First-principles data

In experiments on LuN (Fm-3m), a = 4.76 Å (powder). We ran vdW-DF2 on rock-salt LuN and found that its lattice constant a is 4.855 Å.